Simulation summary

revTPSS gives demicheleite-(Br) (bismuth sulfobromide) a volume per atom of 27.9 Å3/atom. Measurements on BiSBr (Pnma) find a volume of 26.00 Å³/atom (diffraction).